Computed values

ordered Cd0.5Hg0.5Se in P3m1, (3,3) superlattice
functional: optB88-vdW
volume: 29.4 Å³ per atom

ordered ZnSe0.5Te0.5 in P3m1
functional: PET-OMat-S (machine-learned potential)
volume: 26.6 Å³ per atom

BaSrTiSnO6 in P4/mmm, (2,2) superlattice
functional: PBEsol
volume: 13.0 Å³ per atom

BiOCl in P4/nmm
functional: TPSS
volume: 19.5 Å³ per atom
experiment: volume 18.49 Å³/atom (293 K, diffraction)

CdHg2Zn3S6 in Cm
functional: r2SCAN
volume: 22.6 Å³ per atom

CsK3Cd4Sb4 in P2/m
functional: PET-MAD-S 1.6+D3(BJ) (machine-learned potential)
volume: 34.8 Å³ per atom

ordered Mg0.25Cd0.75Se0.5S0.5 in Cmm2, (1,1) superlattice
functional: MACE-MPA-0 (machine-learned potential)
volume: 27.4 Å³ per atom

perovskite BaSnO3
functional: PBE
volume: 15.1 Å³ per atom
experiment: volume 13.87 Å³/atom (diffraction)

fcc Ag
functional: PET-OMAD-S (machine-learned potential)
volume: 16.6 Å³ per atom
experiment: volume 16.87 Å³/atom (diffraction)

AuCuPd in P2/m, (1,1) superlattice
functional: PBEsol
volume: 14.5 Å³ per atom

ScInB2N4 in P3m1, 1 + 1 superlattice
functional: PBEsol
volume: 10.2 Å³ per atom

fcc Cu
functional: PBEsol
volume: 11.3 Å³ per atom
experiment: volume 11.50 Å³/atom (diffraction)

K4Ag2AsP in C2/m, 2 + 2 superlattice
functional: PET-OMAD-S (machine-learned potential)
volume: 28.1 Å³ per atom

TiAlW4 in Cmme, (2,2) superlattice
functional: PBE
volume: 16.1 Å³ per atom

TiVO4 in P-421m, (2,2) superlattice
functional: PBEsol
volume: 10.0 Å³ per atom

SiMoN2 in P63/mmc
functional: SevenNet-0 (machine-learned potential)
volume: 9.3 Å³ per atom

CuAuAgIn in P4/mmm, (2,2) superlattice
functional: PET-MAD-S 1.6 (machine-learned potential)
volume: 16.9 Å³ per atom

Hf2CN in P4/mmm, 3 + 3 superlattice
functional: PET-OMat-S (machine-learned potential)
volume: 12.1 Å³ per atom

CoNiCu in P3m1
functional: EAM (force field)
volume: 11.3 Å³ per atom

ZrSnSe4 in C2/m
functional: LDA
volume: 24.2 Å³ per atom

CsLaZr2O6 in Amm2
functional: MACE-MPA-0+D3(BJ) (machine-learned potential)
volume: 14.9 Å³ per atom

Ag2CuAl in P4/mmm
functional: PET-OMAD-S (machine-learned potential)
volume: 14.8 Å³ per atom

PbGeSn2S2Se2 in P4/mmm, (1,1) superlattice
functional: PET-OMat-S (machine-learned potential)
volume: 25.9 Å³ per atom

ordered ZrS0.5Se1.5 in P3m1
functional: PBE+D3(BJ)
volume: 23.7 Å³ per atom

VCrS4 in I-4, 1 + 1 superlattice
functional: PBE
volume: 25.3 Å³ per atom

fcc Ca
functional: RPBE
volume: 42.3 Å³ per atom
experiment: volume 43.63 Å³/atom (299 K, diffraction)

Al2B2N2AsP in P-6m2, (1,1) superlattice
functional: PET-OMat-S+D3(BJ) (machine-learned potential)
volume: 14.5 Å³ per atom

ordered Hf0.5Ti0.5N in C2/m
functional: WC
volume: 10.6 Å³ per atom

PdPtAu2 in P-6m2, (3,3) superlattice
functional: EAM (force field)
volume: 16.0 Å³ per atom

WGe2 in I4/mmm
functional: SevenNet-0 (machine-learned potential)
volume: 15.5 Å³ per atom

FeNiB2 in Pmc21
functional: PET-OMat-S (machine-learned potential)
volume: 7.9 Å³ per atom

ordered InP0.5Sb0.5 in P-4m2
functional: PET-MAD-S 1.6+D3(BJ) (machine-learned potential)
volume: 29.6 Å³ per atom